Simulation summary

TiMnIr6 (space group P-6m2)
functional: TPSS
remark: doubtful: it includes the strain energy of another functional's geometry
formation energy from the elements: -0.41 eV per atom

Li2O (lithium oxide) (space group P42/mnm)
functional: DFT-LDA
remark: doubtful: it includes the strain energy of another functional's geometry
formation energy from the elements: -2.11 eV per atom
lab value: Li2O (cubic, Fm-3m): formation enthalpy = -597.9 kJ/mol (298.15 K)

La3Zn2N3P2 (space group I4/mmm)
functional: optB88-vdW
remark: doubtful: it includes the strain energy of another functional's geometry
formation energy from the elements: -0.95 eV per atom

VFe2 (space group I4/mmm)
functional: r2SCAN meta-GGA
remark: doubtful
formation energy from the elements: -0.13 eV per atom

Li3PO4 (lithium phosphate) (space group P-43m)
functional: DFT (PBEsol)
formation energy from the elements: -2.44 eV per atom
lab value: Li3PO4 (Pmn21): formation enthalpy = -2096 kJ/mol, or -2.715 eV/atom (powder, 298.15 K, evaluated thermochemical data)

ordered IrGe0.5Si0.5 (space group P4/nmm)
functional: DFT (PBEsol)
formation energy from the elements: -0.29 eV per atom

Y3LuTe2SeS (space group Pm)
functional: MACE-MPA-0 (machine-learned potential)
formation energy from the elements: -1.59 eV per atom

SrMg2AgSi (space group I4mm)
functional: PBEsol+D3(BJ)
remark: doubtful: it includes the strain energy of another functional's geometry
formation energy from the elements: -0.32 eV per atom

ordered In0.5Ga0.5Se (space group Fd-3m)
functional: r2SCAN meta-GGA
formation energy from the elements: -0.47 eV per atom

Na2FeSnSe4 (space group I-4)
functional: r2SCAN meta-GGA
remark: not the ground state; doubtful: it includes the strain energy of another functional's geometry
formation energy from the elements: -0.78 eV per atom

Mg2CdSnO4 (space group Imm2)
functional: r2SCAN meta-GGA
formation energy from the elements: -1.82 eV per atom

AgAlS2 (silver aluminium sulfide) (space group R3m)
functional: AM05
formation energy from the elements: -0.74 eV per atom

Ru3Ni3GeSi5 (space group P4mm)
functional: PET-OMat-S (machine-learned potential)
formation energy from the elements: -0.41 eV per atom

CdSnGeO5 (space group C2/c)
functional: DFT (PBEsol)
formation energy from the elements: -1.58 eV per atom

BaC2 (barium carbide) (space group C2/c)
functional: r2SCAN meta-GGA
formation energy from the elements: -0.17 eV per atom
lab value: BaC2 (I4/mmm): formation enthalpy = -17.7 kcal/mol (298 K)

NbCo2Fe (space group P4/mmm)
functional: HSE06 hybrid DFT
remark: not the ground state; doubtful: it includes the strain energy of another functional's geometry
formation energy from the elements: -0.22 eV per atom